Compound  Space group  Case  Theory  Remark  Result  experiment
CaNbAsO6  P312  on the lattice of PbNbAsO6  SCAN  -  calculated direct gap E_g,dir 2.766 eV  -
CoNiSi  F-43m  -  r2SCAN  -  calculated energy band gap 0.00 eV  -
YAlN2  R-3m  -  r2SCAN  -  lowest optical phonon frequency at Γ (imaginary shown as negative) 122.0 cm^-1  -
Mg6S2Se3Te  P3m1  -  MACE-MPA-0 (machine-learned potential)  -  bulk modulus K 47 GPa  -
SnPb3Se2Te2  Pm  -  r2SCANh  -  calculated energy band gap 1.00 eV  -
NaSbSTe  Pmm2  -  SCAN  -  density of electronic states g(E) within roughly 0.4 eV on either side of the Fermi level 0.207 states/eV per atom  -
Li4Mg  C2/m  -1.5% equibiaxial strain in (001)  MEAM (force field)  -  volume 20.8 Å³ per atom  -
WReS4  P-6m2  at a pressure of 2 GPa  rev-vdW-DF2  -  cell parameter a 3.144 angstrom; c-axis length 11.97 angstrom; crystal density 8.072 g/cm^3; avg. NN distance r_NN 2.407 angstrom  -
Zr2NP  R-3m  -  PET-OMat-S (machine-learned potential)  -  elastic tensor component C44 132.6 GPa; Poisson's ratio from the Hill-averaged bulk and shear moduli 0.255; isotropic aggregate V_P 7.128 km s⁻¹; aggregate shear-wave velocity V_S 4.090 km s⁻¹; θ_D from the mean sound velocity 545.7 K  -
AlB4N5  R3m  -2% equibiaxial strain in (10-10)  PBEsol  -  directionally averaged hole effective mass (harmonic mean) 0.989 m₀; E(ε) − E(0) 14.85 meV per atom; average in-plane stress (tensile positive) -17.86 GPa  -
H2CoO2  P-3m1  -  rev-vdW-DF2  -  volume 7.7 Å³ per atom  -
B2AsSb  P3m1  -  PBEsol  -  lowest optical phonon frequency at Γ (imaginary shown as negative) 104.8 cm^-1  -
BeCd4Zn3Te8  Pm  +2% (100) biaxial strain, out-of-plane dimension fixed  LDA  doubtful  E(ε) − E(0) 8.078 meV per atom  -
CO2  P6_222  -  SevenNet-0 (machine-learned potential)  -  volume 8.3 Å³ per atom  CO2 (Pa-3): volume = 14.82 Å³/atom (150 K, diffraction)
tetragonal SrZrO3  I4/mcm  -  PBE  -  crystal density 5.303 g/cm^3; avg. NN distance r_NN 2.210 angstrom; cell parameter a 5.815 angstrom; c-axis length 8.403 angstrom; mean Zr-site bond distance (CN = 6) 2.106 angstrom  density = 5.3 g/cm³ (tetragonal perovskite, 1173 K, theoretical density), a = 5.85, c = 8.295 Å (tetragonal, high-temperature form, above 900 C)
Cu12Sn2SiGe  Fmm2  -3% equibiaxial strain in (010)  PBE  doubtful  E(ε) − E(0) 11.54 meV per atom  -